{"compound": "GaAl2B2N5", "space_group": "R3m", "method": "LDA", "remark": "doubtful: it includes the strain energy of another functional's geometry", "formation enthalpy [eV/atom]": -1.17}
{"compound": "wurtzite GaAs", "space_group": "P63mc", "method": "GLLB-SC", "calculated energy band gap [eV]": 0.56, "experiment": "GaAs (phase not stated): band gap = 1.43 eV (E0 gap)"}
{"compound": "AlCl3", "space_group": "R-3, no. 148", "method": "rVV10", "remark": "doubtful", "CBM effective mass [m0]": 0.47}
{"compound": "SbVAs2Br2", "space_group": "P-6m2, no. 187", "method": "PBE+D3(BJ)", "net magnetic moment μ [μB/atom]": 0.14}
{"compound": "Cd2SSe", "space_group": "P-6m2", "system": "+1.2% biaxial strain in the (0001) plane", "method": "PBEsol", "average volume per atom [Å3/atom]": 21.7}
{"compound": "HfPtS2Se2", "space_group": "Pm", "method": "r2SCAN+rVV10", "average volume per atom [Å3/atom]": 22.0}
{"compound": "RbGeBr3", "space_group": "Pm-3m, no. 221", "system": "at 2 GPa", "method": "PW91", "Hill-averaged Poisson ratio": 0.299, "polycrystalline longitudinal elastic wave velocity v_l [km/s]": 3.508, "polycrystalline transverse sound velocity [km/s]": 1.880, "Debye temperature Θ_D from the average sound velocity [K]": 197.2}
{"compound": "Nb3Si4As2", "space_group": "C222", "method": "PET-OMat-S (machine-learned potential)", "formation enthalpy [eV/atom]": -0.42}
{"compound": "cubic PbZrO3", "space_group": "Pm-3m, no. 221", "method": "PET-MAD-S 1.6 (machine-learned potential)", "remark": "without LO-TO splitting", "highest-frequency Γ mode without LO–TO splitting [cm⁻¹]": 551}
{"compound": "Ba3Zr2TiO9", "space_group": "P4/mmm", "method": "rigid-ion Morse (force field)", "average volume per atom [Å3/atom]": 14.2}
{"compound": "ordered Ge0.75Si0.25O2", "space_group": "C2/m, no. 12", "system": "-1% uniaxial strain along [001]", "method": "r2SCAN", "CBM effective mass [m0]": 0.31}
{"compound": "simple cubic Sn", "method": "SevenNet-l3i5 (machine-learned potential)", "bulk modulus [GPa]": 39, "experiment": "Sn (β, I41/amd): bulk modulus = 58.2 GPa (293 K)"}
{"compound": "Bi3InSe3Te3", "space_group": "R3m, no. 160", "method": "PET-OMat-S+D3(BJ) (machine-learned potential)", "lowest optical phonon frequency at Γ (imaginary shown as negative) [cm⁻¹]": 21.02}
{"compound": "NbRuRhCo", "space_group": "Pmmm, no. 47", "method": "PBEsol", "calculated energy band gap [eV]": 0.00}
{"compound": "P-Cu2WS4", "system": "+1.5% biaxial strain in the (001) plane", "method": "PBE0", "calculated energy band gap [eV]": 2.85, "experiment": "unstrained Cu2WS4 (I-42m): band gap = 2.1 eV (powder, diffuse reflectance)"}
{"compound": "YGa2N3", "space_group": "P21/m", "method": "PBEsol", "average volume per atom [Å3/atom]": 12.8}
{"compound": "4H-SiC", "system": "started as P63mc (form 1)", "method": "TPSS", "calculated energy band gap [eV]": 2.36, "experiment": "band gap = 3.26 eV (4H, 300 K)"}
{"compound": "Li2Ni3F8", "space_group": "R-3m", "method": "LDA", "remark": "doubtful: it includes the strain energy of another functional's geometry", "formation enthalpy [eV/atom]": -2.09}
{"compound": "InGa5P6", "space_group": "Cm, no. 8", "method": "PBEsol", "lattice constant a [Å]": 6.748, "unit-cell edge length b [Å]": 11.69, "unit-cell parameter c [Å]": 6.748, "volumetric mass density [g cm⁻³]": 4.295, "mean NN distance [Å]": 2.365, "conventional unit cell angle β [degrees]": 109.5}
{"compound": "AgAu4In", "space_group": "P-6m2", "method": "PBE", "remark": "doubtful: it includes the strain energy of another functional's geometry", "formation enthalpy [eV/atom]": -0.04}
{"compound": "VNb5N6", "space_group": "P-6m2, no. 187", "system": "-2% biaxial strain in the (11-20) plane", "method": "PBE", "lattice constant a [Å]": 2.923, "unit-cell parameter c [Å]": 16.14, "volumetric mass density [g cm⁻³]": 8.201, "mean NN distance [Å]": 2.145, "min. V–1NN distance [Å]": 2.080, "longest V bond length in the first coordination shell [Å]": 2.119}
{"compound": "Zr3Mo3C2N4", "space_group": "P-3m1", "method": "PBE", "remark": "doubtful: it includes the strain energy of another functional's geometry", "formation enthalpy [eV/atom]": -0.40}
{"compound": "α-quartz SiO2", "space_group": "P3221", "method": "BKS (force field)", "energy relative to the C2221 phase [meV per atom]": -67.91}
{"compound": "Pb2ZrSnO6", "space_group": "I4mm", "system": "+0.5% biaxial strain in the (001) plane", "method": "PBE", "average volume per atom [Å3/atom]": 14.7}